DFT results

| Crystal | Symmetry | System | Functional | Remark | Result | measured |
|---|---|---|---|---|---|---|
| ZnCo4 | I4/m, #87 | - | PBEsol | - | E_f 0.0 eV per atom | - |
| CdMgTe2 | Cm, #8 | - | HSE06 | - | calculated Eg 2.3 eV | - |
| InY3Mg2 | P-3m1, #164 | - | PBEsol | - | basal-plane resistivity scaling figure of merit (ρ0λ) 21.34 10⁻¹⁶ Ω m²; ρλ product along [001] 21.27 10⁻¹⁶ Ω m²; Poisson's ratio (Hill) 0.261; longitudinal sound velocity vl (polycrystalline) 4.456 km/s; isotropic aggregate VS 2.534 km/s; Debye temperature from elastic wave velocities 283.0 K | - |
| Hf2S3Se | Pm | - | rVV10 | without LO-TO splitting | maximum zone-center phonon frequency (no LO-TO splitting) 311 cm⁻¹ | - |
| BiCd2Ag3O6 | C2/m, #12 | - | mBEEF | - | density of states N(E) averaged over approximately EF ± 0.4 eV 0.200 states/eV per atom | - |
| GaIn5N2P2As2 | P1, #1 | - | PET-MAD-S 1.6 (machine-learned potential) | - | G_VRH 38.17 GPa; VRH Young's modulus 98.69 GPa; frequency of the highest optical mode at Γ in the computed cell 507.9 cm⁻¹; formation energy referenced to the Cm phases of Ga3NPAs and In3NPAs 31.10 meV atom⁻¹; Poisson's ratio (Hill) 0.293; empirically predicted hardness HV 5.764 GPa | - |
| BaSrCaB2O6 | Cm | - | PBEsol | - | ε(0) 13 | - |
| wurtzite ZnTe | P63mc | - | AM05 | - | atomic volume 28 Å^3/atom | volume = 27.59 Å³/atom (diffraction) |
| RhIrRuTa | Pmmm, #47 | - | HSE06 | doubtful: it includes the strain energy of another functional's geometry | E_f -0.7 eV per atom | - |
| AuZr2Y | P4mm, #99 | - | r2SCAN | - | density of states N(E) averaged over approximately EF ± 0.2 eV 1.060 states/eV per atom; average band velocity magnitude at EF 2.280 10⁵ m/s; orientationally averaged unscreened plasma frequency 3.069 eV; in-plane Drude plasma frequency 3.426 eV; unscreened plasma frequency along c 2.187 eV; mean ρ0 × λ over crystal directions 15.76 10⁻¹⁶ Ω m² | - |
| ZrHfGeN | P-6m2, #187 | - | r2SCAN | - | phonon contribution to the basal-plane electrical resistivity at 300 K 18.33 μΩ·cm; 300 K lattice-scattering resistivity along c 51.36 μΩ·cm; electron-phonon coupling parameter 0.628; electron mean free path at 300 K 5.172 nm | - |
| cadmium tin arsenide | P-4m2, #115 | -1.2% biaxial strain in the (001) plane | PBEsol | without LO-TO splitting | maximum zone-center phonon frequency (no LO-TO splitting) 225 cm⁻¹ | - |
| MnPtS4 | P2/m, #10 | - | r2SCAN+rVV10 | not the ground state | total magnetic moment per atom 0.5 μB per atom | - |
| NaYS2 | P2/m, #10 | - | r2SCAN | - | average distance from Na to its 5 nearest neighbors 2.924 Å | - |
| InTi | Pmma, #51 | - | LDA (VWN) | doubtful: the average over energy may be far from the value at the Fermi level itself, and can even change the other way | density of states N(E) averaged over approximately EF ± 0.2 eV 1.147 states/eV per atom | - |
| LaTeSe2O | P4/nmm | - | N12 | - | atomic volume 23 Å^3/atom | - |
| GaV2C | R3m, #160 | - | OFR2 | - | atomic volume 12 Å^3/atom | - |
| Ni2SiO4 | Fd-3m | +3% biaxial strain in the (111) plane, other dimensions held | HSE06 | - | lowest ω_opt(Γ) (< 0 if imaginary) 143.9 cm⁻¹ | - |
| InNi3Si2 | P6/mmm, #191 | - | MACE-MPA-0 (machine-learned potential) | - | E_f -0.4 eV per atom | - |
| Al3Ga2CuY3 | P-62m, #189 | - | r2SCAN | - | electrical resistivity at 300 K 44 μΩ·cm | - |
| lithium zinc phosphide | P63mc, #186 | - | LAK | - | mh* (harmonic average over directions) 0.296 m₀ | - |
| Al2Pd | Fm-3m, #225 | +3.6% biaxial strain in the (001) plane | HSE06 | - | atomic volume 18 Å^3/atom | - |
| SnHgCu2S2Se2 | C2, #5 | - | r2SCAN | - | lowest ω_opt(Γ) (< 0 if imaginary) 40.13 cm⁻¹ | - |
| GaTa4C2P | P-6m2, #187 | - | PBEsol | - | incompressibility 226 GPa | - |